Simulation summary

| compound | space group | case | functional | remark | result | experimental value |
|---|---|---|---|---|---|---|
| NiAs-type PtSn | - | +1.5% biaxial strain in the (0001) plane, other dimensions held | SG4 | - | lowest optical-branch frequency at the BZ center (negative for an imaginary mode) 70.07 1/cm | - |
| CoAuCu | P3m1 | +2% biaxial strain in the (11-20) plane | EAM (force field) | - | lowest optical-branch frequency at the BZ center (negative for an imaginary mode) 63.46 1/cm | - |
| Cd3STe2 | Imm2 | -3% biaxial strain in the (001) plane | hybrid DFT (HSE06) | - | lowest optical-branch frequency at the BZ center (negative for an imaginary mode) 35.19 1/cm | - |
| CaAl2Si2-type As2BaCd2 | - | at 1 GPa | DFT (PBEsol) | - | lowest optical-branch frequency at the BZ center (negative for an imaginary mode) 56.44 1/cm; average lattice thermal conductivity at 300 K 4.001 W m⁻¹ K⁻¹; lattice contribution to the thermal conductivity normal to the c axis at 300 K 4.482 W m⁻¹ K⁻¹; lattice thermal conductivity parallel to c (300 K) 3.038 W m⁻¹ K⁻¹; mean phonon thermal conductivity κ_ph at 300 K, excluding phonon-isotope scattering 4.041 W m⁻¹ K⁻¹ | As2BaCd2 (P-3m1) at ambient pressure: thermal conductivity 2.83 W/(m K) (polycrystal, 295 K, laser flash), thermal conductivity 2.8 W/(m K) (polycrystal, 300 K, less the electrons' part) |
| F6RaRb | Pm-3 | -2% uniaxial strain along [001] | DFT (r2SCAN) | - | lowest optical-branch frequency at the BZ center (negative for an imaginary mode) 70.56 1/cm | - |
| Pb2CdSnS4 | Pmm2 | - | PET-OMAD-S (machine-learned potential) | - | lowest optical-branch frequency at the BZ center (negative for an imaginary mode) -34.65 1/cm | - |
| barium indium tantalate | Fm-3m | - | DFT (PBEsol) | - | lowest optical-branch frequency at the BZ center (negative for an imaginary mode) -35.42 1/cm; mean clamped-ion dielectric constant 4.754; polarization-averaged long-wavelength refractive index 2.180; n_e − n_o 0.000 | - |
| GaMg4Zn | I422 | - | PET-OMat-S (machine-learned potential) | - | lowest optical-branch frequency at the BZ center (negative for an imaginary mode) 98.03 1/cm | - |
| CdCu2GeS2Se2 | Fmm2 | - | DFT (PBEsol) | - | lowest optical-branch frequency at the BZ center (negative for an imaginary mode) 49.31 1/cm | - |
| NiPtAl2 | P4/mmm | - | hybrid DFT (HSE06) | - | lowest optical-branch frequency at the BZ center (negative for an imaginary mode) 94.72 1/cm | - |
| CuIrSr2 | R3m | - | hybrid DFT (HSE06) | - | lowest optical-branch frequency at the BZ center (negative for an imaginary mode) 80.32 1/cm | - |
| CdZn3O4 | P-43m | - | DFT (r2SCAN) | - | lowest optical-branch frequency at the BZ center (negative for an imaginary mode) 98.20 1/cm; average lattice thermal conductivity at 300 K 17.12 W m⁻¹ K⁻¹; mean phonon thermal conductivity κ_ph at 300 K, excluding phonon-isotope scattering 18.36 W m⁻¹ K⁻¹ | - |
| alpha-AgGaO2 | R-3m | -3% uniaxial strain along [0001] | DFT (PBEsol) | - | lowest optical-branch frequency at the BZ center (negative for an imaginary mode) 82.74 1/cm | - |
| Al2LuO6Y | R-3 | on the lattice of YScAl2O6 | DFT (r2SCAN) | - | lowest optical-branch frequency at the BZ center (negative for an imaginary mode) 100.7 1/cm; mean clamped-ion dielectric constant 3.381; polarization-averaged long-wavelength refractive index 1.839; n_e − n_o -0.021 | - |
| AlTa4W5 | P4/mmm | -1% biaxial strain in the (001) plane | DFT (PBEsol) | - | lowest optical-branch frequency at the BZ center (negative for an imaginary mode) 47.22 1/cm | - |
| Sn5Ge2Si3 | R3m | at 3 GPa | DFT (r2SCAN) | - | lowest optical-branch frequency at the BZ center (negative for an imaginary mode) 29.12 1/cm | - |
| AgZnInSe3 | Cm | - | DFT (PBEsol) | - | lowest optical-branch frequency at the BZ center (negative for an imaginary mode) 32.57 1/cm; average lattice thermal conductivity at 300 K 2.510 W m⁻¹ K⁻¹; mean phonon thermal conductivity κ_ph at 300 K, excluding phonon-isotope scattering 2.524 W m⁻¹ K⁻¹ | - |
| indium niobate | P2/c | at 2 GPa | CHGNet 0.3.0 (machine-learned potential) | - | lowest optical-branch frequency at the BZ center (negative for an imaginary mode) 97.97 1/cm | - |
| CsRhTe2 | R-3m | - | BEEF-vdW | - | lowest optical-branch frequency at the BZ center (negative for an imaginary mode) 48.71 1/cm | - |
| As2BaGeO8 | C2/m | +1% biaxial strain in the (001) plane, other dimensions held | DFT (r2SCAN) | - | lowest optical-branch frequency at the BZ center (negative for an imaginary mode) 60.80 1/cm | - |
| HfSi6TiV | Cm | - | PET-OMAD-S (machine-learned potential) | doubtful: it relaxed to a cell whose proportions differ from the given one's by over 8% | lowest optical-branch frequency at the BZ center (negative for an imaginary mode) 82.38 1/cm | - |
| AgCuHf | I4mm | - | DFT (PBEsol) | - | lowest optical-branch frequency at the BZ center (negative for an imaginary mode) 129.9 1/cm | - |
| Ga2Al4N5P | P3m1 | +0.75% biaxial strain in the (11-20) plane | DFT (r2SCAN) | - | lowest optical-branch frequency at the BZ center (negative for an imaginary mode) 74.67 1/cm | - |
| MoNbSeTe3 | P3m1 | +3% biaxial strain in the (0001) plane | rVV10 | - | lowest optical-branch frequency at the BZ center (negative for an imaginary mode) 20.18 1/cm | - |